orthorhombic Fe2Ga2Te5 in #63 by r²SCAN+rVV10 -> largest atomic moment 3.16 μB, magnetisation 0.00 T, size of the spin polarisation at Fermi level 0.00 %
tetragonal Cr2RuSb6 in #139 by r²SCAN+rVV10 (remark: the magnetic order is undecided) -> largest atomic moment 3.66 μB, magnetisation 0.02 T, size of the spin polarisation at Fermi level 30 %, lead of parallel spins over the best other order -1 meV per magnetic atom
orthorhombic Y2FeSn4 in #38 by r2SCAN meta-GGA -> largest atomic moment 2.33 μB, magnetisation 0.00 T, size of the spin polarisation at Fermi level 0.00 %, lead of parallel spins over the best other order -42 meV per magnetic atom
tetragonal Ba5NiO2 in #139 by r2SCAN meta-GGA (remark: the magnetic order is undecided) -> largest atomic moment 0.06 μB, magnetisation 0.05 T, size of the spin polarisation at Fermi level 12 %
tetragonal Mg2FeZnGe2 in #129 by r2SCAN meta-GGA -> largest atomic moment 2.66 μB, magnetisation 0.00 T, size of the spin polarisation at Fermi level 0.00 %, lead of parallel spins over the best other order -25 meV per magnetic atom
monoclinic La2NbO5 in #14 by r2SCAN meta-GGA -> largest atomic moment 0.35 μB, magnetisation 0.00 T, lead of parallel spins over the best other order -26 meV per magnetic atom
triclinic Ca3NbO5 in #2 by r2SCAN meta-GGA (remark: the magnetic order is undecided) -> largest atomic moment 0.22 μB, magnetisation 0.03 T, lead of parallel spins over the best other order 0.0 meV per magnetic atom
tetragonal perovskite potassium chromium trifluoride by r²SCAN+U -> largest atomic moment 3.10 μB, magnetisation 0.00 T, lead of parallel spins over the best other order -3 meV per magnetic atom [experiment: KCrF3 (monoclinic perovskite (I112/m), C2/m): ordered moment = 3.34 μB (for Cr, 10 K, neutron powder diffraction)]